First-principles data

Task: estimate the r2SCAN result for CaMgIn6 [P4/mmm].
Answer: V/N 25.1 A^3/atom

Task: estimate the r2SCAN+U result for Na6CrCl8 [I4/mmm].
Answer: V/N 23.1 A^3/atom

Task: estimate the r2SCAN+U result for monoclinic SrCeI4 [C2/c].
Answer: V/N 40.1 A^3/atom
In the lab, it shows a volume of 38.24 Å³/atom (diffraction).

Q: What does r2SCAN give for rhombohedral LiAcMn2H8 [R-3]?
A: The V/N is 9.7 A^3/atom.

Q: What does r2SCAN give for monoclinic La6PdAu2C [P21/c]?
A: The V/N is 29.1 A^3/atom.

Task: estimate the r2SCAN result for monoclinic Dy2Mo3Si4 [P21/c].
Answer: V/N 16.7 A^3/atom

Q: What does r2SCAN give for MgNiSn3 [C2/m]?
A: The V/N is 22.2 A^3/atom.

Task: estimate the r2SCAN+rVV10 result for monoclinic Fr2Pd2AuAs2 [C2/m].
Answer: V/N 31.6 A^3/atom

Task: estimate the r2SCAN result for cubic BaMg3Ni [Pm-3m].
Answer: V/N 25.9 A^3/atom

Task: estimate the r2SCAN result for tetragonal ScPdPt6 [P4/mmm].
Answer: V/N 15.5 A^3/atom

Q: What does r2SCAN give for Y2Sc5Ni2 [Cmce]?
A: The V/N is 22.9 A^3/atom.

Q: What does r2SCAN+U give for Ni2Pd3O8 [C2/m]?
A: The V/N is 10.9 A^3/atom.

Q: What does r2SCAN give for monoclinic La8Au2Si [C2/m]?
A: The V/N is 31.0 A^3/atom.

Q: What does r2SCAN give for K2CrH5 [P4/mmm]?
A: The V/N is 16.0 A^3/atom.

Q: What does r2SCAN+rVV10 give for orthorhombic RbTl3Br4 [Cmmm]?
A: The V/N is 37.0 A^3/atom.

Task: estimate the r2SCAN+rVV10 result for monoclinic Sr3S2Cl2 [C2/m].
Answer: V/N 31.4 A^3/atom

Q: What does r2SCAN give for orthorhombic Ta4MoFe3 [Pmmm]?
A: The V/N is 14.9 A^3/atom.

Task: estimate the r2SCAN result for tetragonal ZrIr2Si2 [I4/mmm].
Answer: V/N 15.5 A^3/atom

Task: estimate the r2SCAN+rVV10 result for tetragonal Cs2Ag2Cl5 [P4/mmm].
Answer: V/N 29.7 A^3/atom

Task: estimate the r2SCAN+U result for monoclinic K3Ti8O17 [Cm].
Answer: V/N 12.9 A^3/atom

Q: What does r2SCAN give for orthorhombic CsK2NpO5 [Immm]?
A: The V/N is 19.2 A^3/atom.

Q: What does r2SCAN+rVV10 give for triclinic K2BiAuCl6 [P1]?
A: The V/N is 30.1 A^3/atom.

Task: estimate the r2SCAN result for La6Zn7 [R-3m].
Answer: V/N 24.0 A^3/atom

Task: estimate the r2SCAN result for hexagonal ScHfAu2Ga2 [P-6m2].
Answer: V/N 18.1 A^3/atom

Q: What does r2SCAN give for tetragonal ScRh2PtB [P4/mmm]?
A: The V/N is 14.1 A^3/atom.

Task: estimate the r2SCAN+rVV10 result for monoclinic PmYCl3 [C2/m].
Answer: V/N 26.7 A^3/atom

Q: What does r2SCAN give for cubic MgCoRuGe [F-43m]?
A: The V/N is 13.1 A^3/atom.

Task: estimate the r2SCAN result for orthorhombic LaPtCuAl5 [Imm2].
Answer: V/N 18.1 A^3/atom

Task: estimate the r2SCAN result for hexagonal ZrIrGa [P-62m].
Answer: V/N 17.2 A^3/atom

Task: estimate the r2SCAN+rVV10 result for Tl2CdBr3F [Immm].
Answer: V/N 28.7 A^3/atom

Q: What does r2SCAN+U give for trigonal FrGaCr2O8 [P-3]?
A: The V/N is 16.8 A^3/atom.

Task: estimate the r2SCAN+rVV10 result for Na4CeAc3S8 [R-3m].
Answer: V/N 26.3 A^3/atom